When ScInN2 (C2/m) is calculated with DFT-PBE (remark: doubtful: it includes the strain energy of another functional's geometry), the E_form is -0.80 eV per atom.
When the (010) surface of BaSb2 (C2/m) (7.7 Å film) is calculated with DFT-PBEsol, the density of states within about 0.2 eV of the Fermi energy is 0.559 states/eV per atom.
When the (10-11) face of Fe4Co (R-3m) (d_slab = 8.3 Å) is calculated with PET-OMat-S (machine-learned potential), the γ_surf is 2.65 J m-2.
We ran PET-MAD-S 1.6 (machine-learned potential) on vacancy-ordered double perovskite Cs2TeCl6 and found that its volume per atom is 32.6 Å^3/atom. As measured, Cs2TeCl6 (Fm-3m) has a volume of 31.69 Å³/atom (diffraction).
We ran PET-OMat-S (machine-learned potential) on α-GeS (remark: doubtful: it includes the strain energy of another functional's geometry) and found that its E_form is -0.26 eV per atom. Measurements on GeS (Pnma) find a formation enthalpy of -69 kJ/mol (298 K).
When the (11-20) face of CsKBr2 (R-3m) (d_slab = 9.9 Å) is calculated with PW91 (remark: doubtful: it includes the strain energy of another functional's geometry), the γ_surf is 0.17 J m-2.
When Bi2O2S (I4/mmm) is calculated with MACE-MPA-0 (machine-learned potential), the volume per atom is 17.9 Å^3/atom.
When the (001) face of Ag (Fm-3m) (d_slab = 12.4 Å) is calculated with DFT-PBE, the mean nearest-neighbor separation is 2.909 Å, the separation of the film's two opposite outermost atomic planes is 10.27 Å and the minimum atomic pair distance r_min is 2.899 Å.